crystal, space group, case, method, result, observed
CdMgO4Zn2, "P-42m, No. 111", -, mBEEF, energy of formation -1.80 eV per atom, -
fluorite-type H2La, -, +1% (110) biaxial strain, PBEsol, theoretical band gap 0.00 eV, "unstrained H2La (Fm-3m): band gap = 0 eV (a metal, no gap)"
Ba2GdO6Sb double perovskite, -, -, r²SCAN+SOC, "largest spin moment on one atom 6.716 μB; largest orbital moment on one atom, in size 0.004 μB", -
SrNiP, P-6m2, -, AM05, volume 19.4 Å³ per atom, -